First-principles data

crystal; symmetry; case; theory; calculated band gap [eV]; observed
CuTlSe; P4/nmm; -; HSE12s; 0.42; CuTlSe (P4/nmm): band gap 0.56 eV (polycrystal, doped, Arrhenius fit of Hall carrier density)
Al2CoRu2; I4/mmm; (001) face, d_slab = 7.0 Å; HISS; 0.00; -
AlInMg; P4/nmm; -; OFR2; 0.00; -
Ti2FePtSb2; I-42d; (110) surface, 4.3 Å film; DFT-r2SCAN; 0.23; -